Q: What does MACE-MPA-0 (machine-learned potential) give for gamma-Cu3Sn [Fm-3m] (at 16 GPa)?
A: The volume is 13.0 Å³/atom.
In the lab, Cu3Sn (Cmcm) at ambient pressure shows a volume of 14.27 Å³/atom (293 K, diffraction).

Task: estimate the r²SCAN result for Mn1 Ni1 Ta2 [P4/mmm].
Answer: volume 14.2 Å³/atom

Q: What does HSE06 give for Ba6Zn2CdIn3 [Immm]?
A: The volume is 37.8 Å³/atom.

Q: What does r²SCAN give for Ag3PS4 [Pmn21] (-3.6% uniaxial strain along [010])?
A: The volume is 21.4 Å³/atom.
Experiment gives unstrained Ag3PS4 (Pmn21) a volume of 21.32 Å³/atom (diffraction).